Calculations on Cs2Te3 (Cmc21) (+2% uniaxial strain along [100], other dimensions held) with DFT (LDA) yield a theoretical smallest direct gap of 0.648 eV. With PBE+U, we obtain for KCoNiF6 (Imma) a lattice constant a of 7.220 Å, a lattice constant b of 7.334 Å and a lattice constant c of 10.21 Å. Calculations on La2MnCuSi4 (Amm2) with DFT-PBEsol yield an energy of formation of -0.61 eV/atom. With rev-vdW-DF2, we obtain for C2Cl6Se (P21/m) (P = 3 GPa) a mean electron mass of 1.29 m_e. Calculations on FeCo5Pd (R3m) with EAM (force field) yield an elastic constant C44 of 50.47 GPa, a Poisson's ratio (Hill average) of 0.353, a longitudinal speed of sound in a polycrystal of 5.129 km/s, a transverse speed of sound in a polycrystal of 2.442 km/s and an elastic Debye temperature of 358.7 K. With DFT-PBEsol, we obtain for Ba4Bi2O (I4mm) an energy of formation of -1.52 eV/atom. Calculations on BaTiAs2O8 (C2/m) with WC yield a theoretical smallest direct gap of 2.551 eV. With r2SCAN+rVV10, we obtain for Co3Pt2Si5 (P4/mmm) a density of states within about 0.2 eV of the Fermi level of 0.624 states/eV per atom. With r2SCAN+rVV10, we obtain for InAl2C (P63/mmc) (P = 6 GPa) a density of states within about 0.2 eV of the Fermi level of 0.117 states/eV per atom. Calculations on Os3Pd4 (C2/m) (at the lattice parameters of Fe3Pd4) with HSE12s yield a density of states within about 0.2 eV of the Fermi level of 0.811 states/eV per atom. Calculations on Hg3S2Te (Imm2) with DFT-r2SCAN yield a volume of 29.0 Å³/atom. Calculations on Fe5Ge (P-3m1) (+1% biaxial strain parallel to (11-20), zero out-of-plane strain) with PET-OMat-S (machine-learned potential) yield an energy relative to the unstrained cell of 2.373 meV/atom and a mean in-plane stress, positive in tension of 3.193 GPa. Calculations on LaCe2Fe3Ge9 (Fmm2) (biaxial ε∥ = +1%, (001) plane) with DFT-r2SCAN yield a longest distance from Ge to its first shell of neighbours of 2.347 Å and a strain normal to the (001) plane of -0.788 %. Calculations on barium dicarbide (C2/c) with DFT-PBEsol yield a bulk modulus of 44 GPa. Calculations on In3Y4BN8 (P3m1) (at the lattice parameters of Ga3Y4BN8) with DFT-HSE06 yield a theoretical smallest direct gap of 1.490 eV. Calculations on CaLaAlSn (Amm2) with r2SCAN+SOC yield a density of states within about 0.2 eV of the Fermi level of 0.509 states/eV per atom and a mean Fermi velocity of 3.235 10⁵ m/s. With DFT-PBEsol, we obtain for Y3CoAg2 (P4/mmm) a bulk modulus of 80 GPa. Calculations on Pt5Co2Sn (I4/mmm) with WC (remark: doubtful: it includes the strain energy of another functional's geometry) yield an energy of formation of -0.18 eV/atom. Calculations on Cd3Be2STe4 (Cm) (+4.5% shear deformation between [010] and [100]) with HISS yield a theoretical band gap of 2.31 eV. When unstrained MgBi2O6 (P42/mnm) is measured, the band gap is 1.8 eV (powder, optical band gap). Calculations on MgBi2O6 (P42/mnm) (+2% biaxial strain in the (001) plane, other dimensions held) with DFT-HSE06 yield a theoretical smallest direct gap of 0.860 eV and a median energy of the optical transitions of 6.459 eV. Calculations on MgHg3Se3Te (Pmm2) with MACE-MPA-0 (machine-learned potential) yield an energy of formation of -0.29 eV/atom. In the lab, C26H8Br2F14N2O4 (P-1) at ambient pressure shows a volume of 11.57 Å³/atom (100 K, diffraction). With r2SCAN+rVV10, we obtain for C26H8Br2F14N2O4 (P-1) (P = 2 GPa) a volume of 10.0 Å³/atom. Calculations on PtAg3 (Pm-3m) (+3.6% shear strain between [001] and [110]) with DFT-r2SCAN yield a mean distance to the nearest neighbour of 2.831 Å, a shortest distance from Pt to its first shell of neighbours of 2.831 Å and a longest distance from Pt to its first shell of neighbours of 2.904 Å. With optB86b-vdW, we obtain for RuCo2Pt5Ni2 (P2/m) a net moment of 0.65 μB/atom.